First-principles data

At the DFT-r2SCAN level, half-Heusler MgCuSb (space group F-43m) shows a mass density of 5.89 g cm⁻³, an energy relative to competing phases of -52 meV/atom, a cohesive energy per atom of 3.05 eV atom⁻¹ and a N(EF) of 0.11 per eV per atom. At the DFT-r2SCAN level, Ta2V3C4 (space group C2/m) shows a mass density of 9.76 g cm⁻³, an energy relative to competing phases of 89 meV/atom, a cohesive energy per atom of 7.28 eV atom⁻¹ and a N(EF) of 0.41 per eV per atom. At the DFT-r2SCAN level, UNiOs2 (space group Fm-3m) shows a largest local moment of 1.01 μB, a saturation magnetic polarisation Js of 0.00 T and an absolute DOS spin polarization at EF of 0.00 %. At the r2SCAN+rVV10 level, Cs2S2O6 (space group P63mc) shows an atomic volume of 19 A^3/atom. As measured, it has a volume of 20.19 Å³/atom (diffraction). At the DFT-r2SCAN level, RuAsTe (space group P21/c) shows a calculated band gap of 1.1 eV. At the DFT-HSE06 level, tetragonal inverse spinel Zn2GeO4 shows a calculated band gap of 3.7 eV. Measurements on Zn2GeO4 (R-3) find a band gap of 4.68 eV. At the r2SCAN+rVV10 level, a (001)-oriented surface of CsCuS4 (space group P212121) shows a VBM depth below vacuum of 3.9 eV. According to DFT-r2SCAN, Th6Mn23-type Zr6Fe23 has a mass density of 7.50 g cm⁻³, an energy relative to competing phases of 5 meV/atom, a cohesive energy per atom of 5.01 eV atom⁻¹ and a N(EF) of 0.58 per eV per atom. At the band alignment in G0W0 (on r2SCAN's bands) level, a (010)-oriented surface of Cs2SbF5 (space group Cmcm) shows an ionization energy (G0W0) of 7.17 eV and an E_vac − E_CBM (G0W0, most stable face) of -1.02 eV. According to DFT-r2SCAN, a (0001)-oriented surface of Ti4In3 (space group P63/m) has a ΔE_F* (r2SCAN) of -3.036 eV. According to the study of a defect (r2SCAN, against HSE06's band edges, with one trapped carrier's self-interaction removed), Cu on Al's site in Y4Al4O11 (space group P1) has a ΔHf of the defect at EF = E_VBM + Eg/2 in its most favorable growth limit of 1.88 eV. At the r2SCAN+rVV10 level, L10 MgIn shows a net magnetic moment μ of 0.0 μB/atom. At the DFT-r2SCAN level, KGe3P3 (space group Pmc21) shows a calculated band gap of 1.4 eV. According to DFT-r2SCAN, NdMgCu4 (space group F-43m) has a bulk modulus B0 of 95 GPa. At the OFR2 level, RhSb3 (space group Im-3) shows a calculated band gap of 0.0 eV. At the DFT-HSE06 level, spinel ZnFe2O4 (space group Fd-3m) shows an atomic volume of 11 A^3/atom. In experiments on ZnFe2O4 (Fd-3m), the volume is 10.74 Å³/atom (diffraction). At the DFT-r2SCAN level, Ir8B (space group Fm-3m) (non-spin-polarized) shows a mass density of 21.01 g cm⁻³, a cohesive energy per atom of 6.89 eV atom⁻¹ and a N(EF) of 0.952 per eV per atom. According to DFT-r2SCAN, a (001)-oriented surface of GaCrSe3 (space group Pnma) has a VBM depth below vacuum of 5.7 eV. At the DFT-HSE06 level, RbMgBO3 (space group P213) shows a calculated Eg^dir of 6.34 eV and a calculated band gap with SOC of 6.19 eV. According to DFT-r2SCAN, the (213) surface of Dy5Zn3 (space group I4/mcm) has a surface energy per unit area of 1.2 J m⁻². At the DFT-r2SCAN level, SrAlGeH (space group P3m1) shows an elastic shear modulus of 44 GPa and a Young modulus of 103 GPa. According to a hydrogen-like model (on r2SCAN+rVV10's band mass), Cl on Se's site in Ge8Se7S (space group P-1) (remark: a hydrogen-like estimate) has an ionisation energy of the defect's deepest level with respect to the nearer band edge (HSE06) of 0.01 eV and a HSE06 depth of the Cl donor level below the CBM of 0.01 eV. At the RPBE level, a (01-18)-oriented surface of Dy4Se3 (space group R-3m) shows an energy of hydrogen adsorption with the revised Perdew–Burke–Ernzerhof (RPBE) functional of -0.70 eV. At the DFT-r2SCAN level, Ca7GaIr16O48 (space group Cm) shows an elastic shear modulus of 45 GPa and a Young modulus of 117 GPa.